Q: What does r²SCAN give for Sc3In2Al2N7 (No. 166) (-2% biaxial strain in the (0001) plane)?
A: The volume is 10.5 Å³/atom.

Task: estimate the sX-LDA result for tetradymite-type Sb2SeTe2.
Answer: volume 28.9 Å³/atom
Experimentally, Sb2SeTe2 (R-3m) has a volume of 30.32 Å³/atom (302 K, diffraction).